First-principles data

When Nb3Fe7CoAl intermetallic (P3m1) is calculated with r2SCAN meta-GGA, the volume is 13 Å³/atom. We ran r2SCAN meta-GGA on CaLaY2Co intermetallic (P4/mmm) and found that its volume is 32 Å³/atom. We ran r2SCAN meta-GGA on EuYAl6(BO3)8 (C2) and found that its volume is 9 Å³/atom. When Ti8CoAg3 (P4/mmm) is calculated with r2SCAN meta-GGA, the volume is 16 Å³/atom. When the francium zirconium selenide Fr2ZrSe3 (Cmcm) is calculated with r2SCAN+rVV10, the volume is 38 Å³/atom. When KUSi2O7 (P4/mbm) is calculated with r2SCAN+U, the volume is 16 Å³/atom. As measured, it has a volume of 15.69 Å³/atom (293 K, diffraction). We ran r2SCAN meta-GGA on ZnTeO4 (Pnc2) and found that its volume is 11 Å³/atom. When the palladium platinum germanide Pd6PtGe (Cmmm) is calculated with r2SCAN meta-GGA, the volume is 15 Å³/atom. We ran r2SCAN meta-GGA on La2Ir3AgSn4 intermetallic (P-4m2) and found that its volume is 23 Å³/atom. When MgRh2O4 (Pnma) is calculated with r2SCAN meta-GGA, the volume is 10 Å³/atom. In the lab, MgRh2O4 (Fd-3m) shows a volume of 11.08 Å³/atom (diffraction). When ScHf5Co6 intermetallic (Cmmm) is calculated with r2SCAN meta-GGA, the volume is 16 Å³/atom. We ran r2SCAN+rVV10 on the potassium mercury scandium chloride KHg2ScCl8 (P-1) and found that its volume is 27 Å³/atom.